Calculated properties

Compound, Symmetry, Case, Method, Remark, Electron band mass [m₀], measured
chalcopyrite cadmium silicon diarsenide, "I4̄2d, no. 122", -, DFT-PBEsol, -, 0.05, -
NaCuH2S2, C2, -, DFT-PBE, -, 0.56, -
H₁₂CuSnN₂O₆, "P1̄, no. 2", +1.5% biaxial strain in the (100) plane, rev-vdW-DF2, doubtful, 3.38, -
Ag₄FCl₃, "P4/mmm, no. 123", -0.5% biaxial strain in the (110) plane, PBE+D3(BJ), -, 0.29, -
ordered W₀.₅Mo₀.₅Se₂, "P6̄m2, no. 187", -, r²SCAN+rVV10, -, 0.55, -
ZnGeP₂ (zinc germanium diphosphide), "I4̄2d, no. 122", on the lattice of CdGeP2, DFT-PBEsol, -, 0.06, -
Bi₂InSbSe₆, -, freestanding sheet, DFT-r2SCAN, -, 0.20, -
BAl₇N₈, "P3m1, no. 156", -, LAK, -, 0.40, -
zinc-blende gallium mononitride, "F4̄3m, no. 216", "+2.25% uniaxial strain along [001], other dimensions held", r²SCAN+D3(BJ), -, 0.16, "unstrained GaN (zincblende, F-43m): electron mass = 0.15 m_e"
SiCO₄, "C222₁, no. 20", at 5 GPa, DFT-PBE, -, 0.57, -
CdZn₅STe₅, "P3m1, no. 156", -, DFT-PBE, -, 0.12, -
corundum-type gallium sesquioxide, -, -, DFT-PBEsol, -, 0.23, "Ga2O3 (alpha (corundum, rhombohedral), R-3c): electron mass = 0.316 m_e (film, along c, infrared ellipsometry)"
Y₃TaO₇, "Cmcm, no. 63", "+2% biaxial strain in the (001) plane, other dimensions held", DFT-PBE, doubtful, 1.02, -
ordered WSe₁.₅Te₀.₅, "Pmc2₁, no. 26", -, PBE+D3(BJ), doubtful, 0.45, -
Zn₂GeSiN₄, "P2₁, no. 4", +4.5% shear strain between [001] and [010], DFT-r2SCAN, -, 0.27, -
MgCN₂ (magnesium carbodiimide), "R3̄m, no. 166", -, DFT-PBEsol, -, 0.95, -